tetragonal GdBi2O4Cl (space group P4/mmm) ((001) in-plane biaxial strain of -1%) was studied in PBEsol, where its lattice parameter along the a axis equals 3.829 Å, its c equals 8.941 Å, its mass density equals 8.548 g/cc, its mean nearest-neighbour distance equals 2.378 Å, its min. Bi–1NN distance equals 2.219 Å and its d_max from Bi to its first coordination shell equals 2.219 Å. In experiments on unstrained GdBi2O4Cl (P4/mmm), a = 3.876, c = 8.922 Å (powder, diffraction). Within r2SCAN, orthorhombic Cr4CoNiB4 (space group Pmmm) ((100) in-plane biaxial strain of -1%) is found to have a lattice parameter along the a axis of 3.045 Å, a b of 4.306 Å, a c of 6.521 Å, a mass density of 7.163 g/cc, a mean nearest-neighbour distance of 1.965 Å and a min. Co–1NN distance of 1.989 Å. Within PBEsol, L10 CoPt is found to have a lattice parameter along the a axis of 2.655 Å, a c of 3.667 Å, a mass density of 16.32 g/cc, a mean nearest-neighbour distance of 2.624 Å, a min. Pt–1NN distance of 2.624 Å and a d_max from Pt to its first coordination shell of 2.655 Å. Experiment gives it a = 2.691, c = 3.684 Å (diffraction). Experiment gives CoPt (phase not stated) a density of 15.7 g/cm³ (X-ray density). Pb3Se4 (space group Pbam) was studied in PBEsol, where its lattice parameter along the a axis equals 7.801 Å, its b equals 11.62 Å, its c equals 4.317 Å, its mass density equals 7.957 g/cc and its mean nearest-neighbour distance equals 2.880 Å. Within r2SCAN, tetragonal Ta2WGe2 (space group P4/mbm) ((001) in-plane biaxial strain of -1.5%) is found to have a lattice parameter along the a axis of 6.585 Å, a c of 3.651 Å, a mass density of 14.50 g/cc, a mean nearest-neighbour distance of 2.567 Å, a min. W–1NN distance of 2.558 Å and a d_max from W to its first coordination shell of 2.558 Å. thiospinel NiCo2S4 was studied in r2SCAN, where its lattice parameter along the a axis equals 9.294 Å, its mass density equals 5.044 g/cc, its mean nearest-neighbour distance equals 2.181 Å, its min. Ni–1NN distance equals 2.156 Å and its d_max from Ni to its first coordination shell equals 2.156 Å. When it is measured, a = 9.392 Å (spinel). Within r2SCAN, BaCu2SnGe (space group I4mm) (+2.4% biaxial strain in the (001) plane) is found to have a lattice parameter along the a axis of 4.608 Å, a c of 10.59 Å, a mass density of 6.729 g/cc, a mean nearest-neighbour distance of 2.746 Å, a min. Ba–1NN distance of 3.420 Å and a d_max from Ba to its first coordination shell of 3.863 Å. monoclinic Ru4CoIr7 (space group C2) was studied in PBEsol, where its lattice parameter along the a axis equals 8.858 Å, its b equals 8.023 Å, its c equals 4.632 Å, its mass density equals 18.53 g/cc, its mean nearest-neighbour distance equals 2.644 Å and its cell angle beta (conventional cell) equals 99.98 degrees. GeO2 (space group C2/m) (+1% uniaxial strain along [001]) was studied in HSE06, where its lattice parameter along the a axis equals 11.09 Å, its b equals 15.55 Å, its c equals 9.480 Å, its mass density equals 2.642 g/cc, its mean nearest-neighbour distance equals 1.728 Å and its min. O–1NN distance equals 1.718 Å. Measurements on unstrained GeO2 (tetragonal, P42/mnm) find a density of 6.24 g/cm³. EuHCl (space group P4/nmm) was studied in PBEsol, where its lattice parameter along the a axis equals 3.913 Å, its c equals 6.792 Å, its mass density equals 6.018 g/cc, its mean nearest-neighbour distance equals 2.574 Å, its min. Eu–1NN distance equals 2.389 Å and its d_max from Eu to its first coordination shell equals 2.389 Å. When it is measured, a = 4.074, c = 6.896 Å (PbFCl type). trigonal CdHgSTe (space group P3m1) ((11-20) in-plane biaxial strain of +1.5%) was studied in r2SCAN, where its lattice parameter along the a axis equals 4.437 Å, its c equals 7.344 Å, its mass density equals 6.368 g/cc, its mean nearest-neighbour distance equals 2.650 Å, its min. Hg–1NN distance equals 2.584 Å and its d_max from Hg to its first coordination shell equals 2.803 Å. Within r2SCAN, rhombohedral SrAg3 (space group R-3m) is found to have a lattice parameter along the a axis of 4.711 Å, a c of 15.64 Å, a mass density of 6.814 g/cc, a mean nearest-neighbour distance of 2.884 Å and a shortest Ag nearest-neighbor distance of 2.782 Å. Within HSE06, trigonal Mg5ZnSe3Te3 (space group P3m1) is found to have a lattice parameter along the a axis of 4.354 Å, a c of 21.27 Å, a mass density of 3.835 g/cc, a mean nearest-neighbour distance of 2.603 Å, a min. Zn–1NN distance of 2.476 Å and a d_max from Zn to its first coordination shell of 2.672 Å. CoNi4 (space group R-3m) (-1.2% uniaxial strain along [0001]) was studied in PBEsol, where its lattice parameter along the a axis equals 2.453 Å, its c equals 29.66 Å, its mass density equals 9.469 g/cc, its mean nearest-neighbour distance equals 2.426 Å, its min. Co–1NN distance equals 2.423 Å and its d_max from Co to its first coordination shell equals 2.453 Å. rhombohedral Na2MnTeO6 (space group R3) (ferromagnetic order) was studied in r2SCAN, where its lattice parameter along the a axis equals 5.108 Å, its c equals 15.79 Å, its mass density equals 4.531 g/cc and its mean nearest-neighbour distance equals 1.985 Å. Within HSE06, wurtzite MgTe (space group P63mc) (-1.5% uniaxial strain along [11-20]) is found to have a lattice parameter along the a axis of 4.578 Å, a c of 7.466 Å, a mass density of 3.764 g/cc, a mean nearest-neighbour distance of 2.787 Å, a min. Te–1NN distance of 2.787 Å and a d_max from Te to its first coordination shell of 2.800 Å. In the lab, unstrained MgTe (wurtzite (B4), P63mc) shows a = 4.53, c = 7.36 Å. In the lab, unstrained MgTe (wurtzite, P63mc) shows a density of 3.86 g/cm³ (calculated density).